[PET-OMat-S (machine-learned potential)] Na₂CuBi₃ZrS₈ (#12) (remark: without LO-TO splitting): ω_max(Γ) = 291 cm^-1
[PBEsol] Sb₂Te₃ (#109) (remark: without LO-TO splitting): ω_max(Γ) = 167 cm^-1 [experiment: Sb2Te3 (rhombohedral): highest zone-centre phonon = 165 cm⁻¹ (A1g mode)]
[PBEsol] YInTi2O7 (Imma) (remark: without LO-TO splitting): ω_max(Γ) = 789 cm^-1
[PBEsol] InAlSe2 (P4/mmm) (remark: without LO-TO splitting): ω_max(Γ) = 165 cm^-1
[PET-OMat-S+D3(BJ) (machine-learned potential)] C₆H₄ClNO₂ (#1), at 4 GPa (remark: without LO-TO splitting): ω_max(Γ) = 3192 cm^-1
[r2SCAN] TiCo (Pm-3m) (remark: not the ground state; without LO-TO splitting): ω_max(Γ) = 244 cm^-1
[MACE-MPA-0 (machine-learned potential)] V₃Hf₄Ga (#47) (remark: without LO-TO splitting): ω_max(Γ) = 157 cm^-1
[PET-OMAD-S (machine-learned potential)] PbCd₃SeTe₃ (#160) (remark: without LO-TO splitting): ω_max(Γ) = 173 cm^-1
[r²SCAN+rVV10] NbPt₂Se₅Te (#156) (remark: without LO-TO splitting): ω_max(Γ) = 268 cm^-1
[MACE-MPA-0 (machine-learned potential)] Zn₄SnS₅ (#166) (remark: without LO-TO splitting): ω_max(Γ) = 273 cm^-1
[LDA] TiMnSe₈ (#89) (remark: without LO-TO splitting): ω_max(Γ) = 300 cm^-1
[PET-MAD-S 1.6+D3(BJ) (machine-learned potential)] C₂₈H₂₄N₂O₄S₄ (#2), at 1 GPa (remark: without LO-TO splitting): ω_max(Γ) = 3225 cm^-1
[PBEsol] Mn₂O₃ (#148) (remark: without LO-TO splitting): ω_max(Γ) = 582 cm^-1
[PBEsol] Pt5Cu (P-62m) (remark: without LO-TO splitting): ω_max(Γ) = 190 cm^-1
[PET-OMat-S (machine-learned potential)] Ca₂CdZnSe₄ (#121) (remark: without LO-TO splitting): ω_max(Γ) = 220 cm^-1
[LDA] PtAuSb₂ (#164) (remark: without LO-TO splitting): ω_max(Γ) = 172 cm^-1
[PBEsol] SnSi₃O₈ (#5) (remark: without LO-TO splitting): ω_max(Γ) = 1161 cm^-1
[MACE-MPA-0 (machine-learned potential)] Cs₂Rb₂KCuAs₂ (#166) (remark: without LO-TO splitting): ω_max(Γ) = 243 cm^-1
[CHGNet 0.3.0+D3(BJ) (machine-learned potential)] C₆H₁₀N₂O₄ (#72), at 4.5 GPa (remark: without LO-TO splitting): ω_max(Γ) = 3094 cm^-1
[B3LYP] Zn2GeO4 (R-3) (remark: without LO-TO splitting): ω_max(Γ) = 784 cm^-1 [experiment: highest zone-centre phonon = 802 cm⁻¹ (micro-Raman)]
[MACE-MPA-0 (machine-learned potential)] Pt5Ni7 (Pmmm) (remark: without LO-TO splitting): ω_max(Γ) = 243 cm^-1
[PET-OMat-S (machine-learned potential)] Mg₄Hg₃S₆Se (#160) (remark: without LO-TO splitting): ω_max(Γ) = 367 cm^-1
[PET-OMat-S+D3(BJ) (machine-learned potential)] Ga₂SeS (#160) (remark: without LO-TO splitting): ω_max(Γ) = 328 cm^-1 [experiment: GaSe0.5S0.5 (alloy, layered hexagonal, P63/mmc): highest zone-centre phonon = 340 cm⁻¹ (Raman spectroscopy)]
[PBEsol] Mn₃Fe₂IrSi₆ (#12) (remark: without LO-TO splitting): ω_max(Γ) = 408 cm^-1
[SevenNet-l3i5 (machine-learned potential)] Mn₅Pd (#47) (remark: without LO-TO splitting): ω_max(Γ) = 333 cm^-1
[SevenNet-l3i5 (machine-learned potential)] Cu₃Pt₂Ni (#156) (remark: without LO-TO splitting): ω_max(Γ) = 260 cm^-1
[HSE12s] EuCu2Al (R-3m) (remark: without LO-TO splitting): ω_max(Γ) = 298 cm^-1
[PET-OMat-S (machine-learned potential)] NbCo₄Al (#216) (remark: without LO-TO splitting): ω_max(Γ) = 386 cm^-1
[LDA] monoclinic benzene (C₆H₆) (remark: without LO-TO splitting): ω_max(Γ) = 3066 cm^-1
[PET-OMat-S (machine-learned potential)] CrW₂CN₂ (#139) (remark: without LO-TO splitting): ω_max(Γ) = 611 cm^-1
[EAM (force field)] Fe₂Co₂Al₇ (#12) (remark: without LO-TO splitting): ω_max(Γ) = 332 cm^-1
[PET-MAD-S 1.6 (machine-learned potential)] Ba₃NaMg₄ (#123) (remark: without LO-TO splitting): ω_max(Γ) = 164 cm^-1